DFT results

Within r2SCAN, the (30-1) surface of Hf2ZrN (C2/c) is found to have a γ_surf of 2.20 J m-2.
Zn₄BeS₅ (210) (I4̄, #82) was studied in RPBE, where its RPBE adsorption energy of H equals 1.74 eV.
Experiment gives PtTe2 (1T, P-3m1) a work function of 4.65 eV (single crystal, (001) face, ultraviolet photoelectron spectroscopy). 1T-PtTe₂ (0001) was studied in rev-vdW-DF2, where its work function φ equals 4.63 eV.
Bi7Ru16VO48 (P-31m) was studied in r2SCAN, where its bulk elastic modulus equals 147 GPa.
Within HSE06, LuYO₂(O₂) (Cm, #8) is found to have a volume of 12.5 A^3/atom.
Within DD-r²SCANH, KNdW₂O₈ (C2/m, #12) (remark: 4f levels left out) is found to have an offset of the lowest direct gap above the band gap computed with DD-r²SCANH of 0.01 eV.
Within r2SCAN, a neutral Se vacancy in GaSe2 (P-1) (Se-rich) is found to have an E_form of 0.78 eV.
Zr₄AlN₂ (101̄0) (P6₃/mmc, #194) was studied in r2SCAN, where its work function φ equals 3.63 eV.
Within r²SCAN+rVV10, Pd₂AuBi (Fm3̄m, #225) is found to have a calculated band-gap energy of 0.00 eV.
Within r²SCAN+rVV10, LiSb₂Te₄ (R3̄m, #166) is found to have a formation energy from the elements of -0.32 eV per atom.
In the lab, Pb2As2O5 (P21/c) shows a volume of 17.26 Å³/atom (diffraction). paulmooreite (Pb₂As₂O₅) was studied in r2SCAN, where its volume equals 17.8 A^3/atom.
Within r2SCAN, ErCoGa (Pnma) is found to have a density of 9.36 g/cm3, an energy above the convex hull of competing phases of 13 meV per atom and a DOS(E_F) of 0.61 per eV per atom.
Within r²SCAN+rVV10, the (10-1) surface of C4P2F12 (P-1) is found to have a γ_surf of 0.09 J m-2.
Pd₁₃B₂ (P1̄, #2) was studied in r2SCAN, where its bulk elastic modulus equals 173 GPa.
Within r2SCAN, In₂₄NbV₇O₅₆ (Fmm2, #42) is found to have a density of 6.41 g/cm3, an energy above the convex hull of competing phases of 73 meV per atom and a cohesive energy (E_coh) of 4.94 eV per atom.
MnSn₃ (P1̄, #2) was studied in r2SCAN, where its volume equals 24.2 A^3/atom.
In₁₇Sn₁₂ (I4̄3m, #217) was studied in r2SCAN, where its volume equals 27.6 A^3/atom.
AuCu3-type YSn₃ (Pm3̄m, #221) was studied in r²SCAN+rVV10, where its elongation of the crystal's equilibrium form equals 1, its ECS flatness equals 1, its percentage of total facet area from the dominant form in the equilibrium morphology equals 54 %, its Wulff-averaged surface energy equals 0.659 J m-2, its E_f of a 5 nm nanoparticle equals -0.323 eV per atom and its ECS sphericity equals 0.94.
Within r²SCANh, Bi2Mg4O9 (P-3c1) is found to have a net magnetization of 0.00 μB per atom.
Ni₃Te₂ (P2₁/m, #11) was studied in r²SCAN+rVV10, where its density equals 8.44 g/cm3, its energy above the convex hull of competing phases equals 9 meV per atom, its cohesive energy (E_coh) equals 4.11 eV per atom and its DOS(E_F) equals 0.77 per eV per atom.
Within r²SCAN+rVV10, Bi2In4Se9 (P21/m) is found to have a volume of 27.2 A^3/atom.
Within r2SCAN, Rh₃B (101) (Pnma, #62) is found to have a work function φ of 4.85 eV.
Within r²SCANh, ScIn₇Al₂₄P₃₂ (P4̄3m, #215) is found to have a calculated band gap with SOC of 2.42 eV, a density of 2.98 g/cm3 and an energy above the convex hull of competing phases of 36 meV per atom.
Within the study of doping limits (r²SCAN+rVV10, against HSE06's band edges), ZrSe₂S (P2₁/m, #11) is found to have a p-type Fermi level limit above E_v of -0.41 eV.
HoZrN₂ (R3̄m, #166) was studied in r2SCAN, where its formation energy from the elements equals -2.02 eV per atom.
CuSe₆Cl₂ (P1̄, #2) was studied in r2SCAN, where its density equals 4.18 g/cm3, its energy above the convex hull of competing phases equals 30 meV per atom and its cohesive energy (E_coh) equals 2.63 eV per atom.
Zn₈AlSi₇Sb₁₆ (I4̄, #82) was studied in HSEsol, where its density equals 5.19 g/cm3 and its energy above the convex hull of competing phases equals 49 meV per atom.
ordered Ge₀.₂₅Si₀.₇₅ (P4̄m2, #115) was studied in an optimally tuned hybrid with spin-orbit coupling, where its calculated band-gap energy equals 0.91 eV.
Within r2SCAN, ScZr₄N₄ (I4/m, #87) is found to have a formation energy from the elements of -1.78 eV per atom.
Within r²SCAN+U, Y₁₆TiMo₁₅O₄₈ (P1̄, #2) is found to have a bulk elastic modulus of 186 GPa.
rock-salt PaAs was studied in r2SCAN, where its density equals 10.52 g/cm3, its energy above the convex hull of competing phases equals -166 meV per atom, its cohesive energy (E_coh) equals 5.83 eV per atom and its DOS(E_F) equals 0.82 per eV per atom.
Within r2SCAN, MnFe₆Ge₆ (P6/mmm, #191) is found to have a maximum magnetic moment on an individual atom of 3.96 μB, a spontaneous magnetization of 1.13 T, an absolute DOS spin polarization at E_F of 13 % and a ferromagnetic stabilization energy relative to the lowest competing magnetic order of 7 meV per magnetic atom.